Measurements on Co2MnGa (Fm-3m) find an ordered moment of 3 μB (L21, for Mn) and a saturation moment per atom of 1.012 μB (L21 full Heusler (Cu2MnAl type), magnetometry). L21 Co$_{2}$MnGa was studied in r²SCAN, where its largest site-resolved magnetic moment equals 2.95 μB, its magnetisation μ$_{0M}$ equals 1.12 T, its Fermi-level spin polarization magnitude equals 20 % and its energy advantage of parallel spin alignment over the best alternative arrangement equals 25 meV per magnetic atom.